First-principles data

Q: What does revPBE give for Pb3MgNb2O9 (P-3m1)?
A: The cell volume per atom is 13.8 Å³/atom.

Q: What does r²SCAN give for BaTiO3 (Amm2)?
A: The theoretical smallest direct gap is 2.947 eV.
Experimentally, BaTiO3 (tetragonal, P4mm) has a smallest direct gap of 3.05 eV (single crystal, 298 K, from k^2 extrapolation, optical absorption edge).

Task: estimate the PBE result for In$_2$Ga$_2$NAs$_3$ (#160).
Answer: E$_f$ -0.09 eV/atom

Q: What does r²SCAN give for Cs$_2$Ag$_2$TiTe$_4$ (#132)?
A: The theoretical electronic band gap is 1.08 eV.

Q: What does PBEsol+D3 give for Ge$_5$SiN$_8$ (#166) (remark: doubtful: it includes the strain energy of another functional's geometry)?
A: The E$_f$ is -0.36 eV/atom.

Q: What does PBEsol give for MgBiSbSe$_4$ (#12) (remark: doubtful: it includes the strain energy of another functional's geometry)?
A: The E$_f$ is -0.62 eV/atom.

Q: What does PBEsol give for Hf3Pt (P63/mmc) (at 5 GPa)?
A: The cell volume per atom is 18.6 Å³/atom.

Q: What does PBE+D3(BJ) give for MnSnH3 (Cmcm)?
A: The E$_f$ is 0.17 eV/atom.

Task: estimate the PBE result for CsGeI$_2$Br (#47) ((001) in-plane biaxial strain of +2%).
Answer: cell volume per atom 41.8 Å³/atom

Q: What does rSCAN give for KBiRu$_2$O$_6$ (#44) (uniaxially strained by -4.5% along [001])?
A: The density of states within about 0.2 eV of the Fermi energy is 0.268 states/eV per atom, the spin polarisation near the Fermi level is -98.31 % and the maximum local spin moment is 1.408 Bohr magnetons.

Q: What does PET-OMat-S (machine-learned potential) give for Co$_2$Pd$_2$Mn (#160) ((0001) in-plane biaxial strain of +1.2%)?
A: The elastic strain energy is 2.917 meV per atom and the average in-plane stress (tensile positive) is 2.945 GPa.

Q: What does PBEsol give for B1 indium nitride?
A: The density of states within about 0.4 eV of the Fermi energy is 0.045 states/eV per atom.

Task: estimate the SevenNet-l3i5 (machine-learned potential) result for Ta$_6$FeNi (#200).
Answer: bulk elastic modulus 213 GPa

Q: What does PBEsol give for Co$_2$GeWO$_7$ (#8)?
A: The cell volume per atom is 12.4 Å³/atom.

Q: What does SevenNet-l3i5 (machine-learned potential) give for ScIn2GaO6 (R3)?
A: The E$_f$ is -2.09 eV/atom.

Task: estimate the HSE06 result for cubic STO (#221) (uniaxially strained by +1.2% along [110]).
Answer: theoretical smallest direct gap 3.623 eV
In experiments on unstrained SrTiO3 (perovskite, Pm-3m), the smallest direct gap is 3.75 eV (ellipsometry).

Q: What does PBE+D3 give for a sheet of Bi2Te2Se (+0.75% biaxial strain in its plane)?
A: The directionally averaged hole effective mass (harmonic mean) is 0.601 m₀, the elastic strain energy is 0.933 meV per atom and the mean in-plane stress (σ$_{xx}$ + σ$_{yy}$)/2 (negative in compression) is 0.587 N/m.

Task: estimate the PET-OMat-S (machine-learned potential) result for Ni6GaAl (P4/mmm) (+2% biaxial strain in the (001) plane).
Answer: cell volume per atom 11.5 Å³/atom

Task: estimate the PBE+D3(BJ) result for InAlB$_2$N$_4$ (#156) (at the lattice parameters of GaAlB$_2$N$_4$).
Answer: density of states within about 0.2 eV of the Fermi energy 0.249 states/eV per atom

Q: What does PBE0@PBE give for MgSnO$_2$ (#99)?
A: The theoretical smallest direct gap is 3.445 eV.

Q: What does HSE06 give for a 2D form of InGaSe$_2$ (-1.5% equibiaxial in-plane strain)?
A: The theoretical electronic band gap is 2.58 eV.

Q: What does CHGNet 0.3.0 (machine-learned potential) give for B2 cobalt aluminide ((001) in-plane biaxial strain of +0.5%)?
A: The cell volume per atom is 11.7 Å³/atom.

Q: What does r²SCAN give for RbScHf$_2$O$_6$ (#38) (at a pressure of 2.5 GPa)?
A: The directionally averaged hole effective mass (harmonic mean) is 1.753 m₀.

Task: estimate the rev-vdW-DF2 result for WSiC$_2$ (#156) (ordering with P3m1 symmetry, 12% of pairs unlike) (remark: doubtful: it includes the strain energy of another functional's geometry).
Answer: E$_f$ 0.13 eV/atom

Q: What does LDA (VWN) give for CdCoO$_2$ (#166)?
A: The net magnetic moment μ is 0.76 μB per atom.

Q: What does MACE-MPA-0 (machine-learned potential) give for Sc$_2$OSeTe (#8) (remark: doubtful: the cells may differ in a second way, such as a distortion that only some of them made, so their differences needn't come from the stated change)?
A: The Debye temperature Θ$_D$ from the average sound velocity is 306.5 K.

Q: What does WC give for cubic SRO?
A: The density of states within about 0.2 eV of the Fermi energy is 0.550 states/eV per atom, the spin polarisation near the Fermi level is 5.66 % and the maximum local spin moment is 0.949 Bohr magnetons.
Experimentally, SrRuO3 (Pnma) has an ordered moment of 1.4 μB (for Ru, neutron powder diffraction).

Task: estimate the GFN1-xTB (tight binding) result for HfGeSi$_4$N$_8$ (#6) (+2.4% biaxial strain in (001), no Poisson relaxation) (remark: doubtful).
Answer: average electron effective mass 3.29 m₀

Q: What does LDA give for NiAgCu2 (P21/m) (-3% biaxial strain in the (010) plane, other dimensions held)?
A: The density of states within about 0.2 eV of the Fermi energy is 0.454 states/eV per atom.

Q: What does PBEsol give for LiNbO3 (Cmcm)?
A: The theoretical electronic band gap is 3.37 eV.
Experimentally, LiNbO3 (R3c) has an optical gap of 3.85 eV (optical absorption).

Task: estimate the PET-MAD-S 1.6+D3(BJ) (machine-learned potential) result for ilmenite-type MgSnO3 (R-3).
Answer: cell volume per atom 11.2 Å³/atom

Q: What does PBE give for vacancy-ordered double perovskite cesium hexachlorotungstate(IV) (#225)?
A: The bulk elastic modulus is 9 GPa.